DFT results

Calculations on MgGa2GeN4 (I-4) with DFT-PBE yield a calculated widest band gap in the vicinity of the Fermi level of 2.003 eV and a calculated energy separation between the highest filled and lowest empty states of 2.003 eV.

In the lab, undoped TiO2 (rutile, P42/mnm) shows a band gap of 3.0 eV. Calculations on a Cl atom occupying an O lattice site in rutile TiO2 (P42/mnm) (site fraction 1/16) with DFT-PBEsol yield a calculated widest band gap in the vicinity of the Fermi level of 1.918 eV and a calculated energy separation between the highest filled and lowest empty states of 0.000 eV.

Experimentally, HfTiO4 (orthorhombic, Pbcn) has an optical gap of 3.42 eV (film, annealed, indirect allowed transition, XPS Hf:Ti 0.38:0.62, optical absorption). With DFT-PBEsol, we obtain for a Pd atom occupying a Ti lattice site (6-fold site) in HfTiO4 (Cm) (site fraction 1/8) a calculated widest band gap in the vicinity of the Fermi level of 1.102 eV and a calculated energy separation between the highest filled and lowest empty states of 1.102 eV.

Measurements on SrSe (Fm-3m) find an optical gap of 3.73 eV (NaCl type, 300 K, absorption edge). Calculations on SrSe (Fm-3m) with PBE0 yield a calculated widest band gap in the vicinity of the Fermi level of 3.700 eV and a calculated energy separation between the highest filled and lowest empty states of 3.700 eV.

Calculations on a neutral Y-site vacancy (site 1 of 2) in Y2ScInN4 (R3m) (32 atoms per supercell) with DFT-PBEsol yield a calculated widest band gap in the vicinity of the Fermi level of 1.073 eV and a calculated energy separation between the highest filled and lowest empty states of 0.000 eV.

Calculations on a N atom occupying an O lattice site (site 1 of 2) in HfZrSi2O8 (I-4m2) (12.5% N substitution) with PBE0@PBE yield a calculated widest band gap in the vicinity of the Fermi level of 3.006 eV, a calculated energy separation between the highest filled and lowest empty states of 2.784 eV, a cell spin magnetic moment of 1 Bohr magnetons and a highest spin moment of any atom of 0.279 Bohr magnetons.

Experimentally, CuBS2 (I-42d) has an optical gap of 3.61 eV (at an unstated temperature, by diffuse reflectance, on a powder). Calculations on a Ge atom occupying a B lattice site in chalcopyrite CuBS2 (site fraction 1/8) with DFT-r2SCAN yield a calculated widest band gap in the vicinity of the Fermi level of 1.012 eV and a calculated energy separation between the highest filled and lowest empty states of 0.000 eV.

Calculations on a neutral In-site vacancy in Al2InN3 (Cmc21) (48 atoms per supercell) with DFT-HSE06 yield a calculated widest band gap in the vicinity of the Fermi level of 1.098 eV, a calculated energy separation between the highest filled and lowest empty states of 0.608 eV, a cell spin magnetic moment of 3 Bohr magnetons and a highest spin moment of any atom of 0.520 Bohr magnetons.